First-principles data

With r2SCAN+rVV10, we obtain for SnGe2O6 in C222 a V/N of 18.1 Å3/atom. With MACE-MPA-0 (machine-learned potential), we obtain for orthorhombic perovskite barium titanium oxide (biaxial ε∥ = -3%, (010) plane) a V/N of 12.9 Å3/atom. As measured, unstrained BaTiO3 (Amm2) has a volume of 12.87 Å³/atom (diffraction). With PET-OMAD-S (machine-learned potential), we obtain for TaVWC2 in R3m a V/N of 11.3 Å3/atom. Calculations on Ca2In2O5 in C2/c with DFT (PBEsol) yield a V/N of 13.6 Å3/atom. With SevenNet-l3i5 (machine-learned potential), we obtain for scandium orthotantalate in P-1 a V/N of 11.2 Å3/atom. Calculations on shandite-type Pd3Pb2S2 (under uniaxial strain of -2% in the [11-20] direction) with DFT (PBE) yield a V/N of 21.5 Å3/atom. Calculations on Ga2AlN3 in Imm2 with PET-OMat-S (machine-learned potential) yield a V/N of 11.4 Å3/atom. Calculations on ScGaO3 in C2/m with DFT (PBEsol) yield a V/N of 10.9 Å3/atom. Calculations on dimagnesium silicate in P-3m1 with SevenNet-0+D3(BJ) (machine-learned potential) yield a V/N of 10.5 Å3/atom. In experiments on Mg2SiO4 (Pnma), the volume is 10.37 Å³/atom (295 K, diffraction). With r2SCAN+D3(BJ), we obtain for Nb4TiN5 in I4/mmm (biaxial ε∥ = +1%, (100) plane) a V/N of 10.5 Å3/atom. Calculations on Sr2MgOsO6 in Fm-3m with MACE-MPA-0 (machine-learned potential) yield a V/N of 12.7 Å3/atom. With PBE+D4, we obtain for InAuO in Cmme a V/N of 20.3 Å3/atom. Calculations on Sn3Si in P-4m2 with MS2 yield a V/N of 30.8 Å3/atom. Calculations on NaH2AlCO5 in Imma with MACE-MPA-0 (machine-learned potential) yield a V/N of 10.2 Å3/atom. Measurements on it find a volume of 9.84 Å³/atom (diffraction). With PET-MAD-S 1.6 (machine-learned potential), we obtain for HfMoSi in Pnma a V/N of 16.5 Å3/atom. With PET-MAD-S 1.6 (machine-learned potential), we obtain for PbSi5Ge6 in P3m1 a V/N of 22.9 Å3/atom.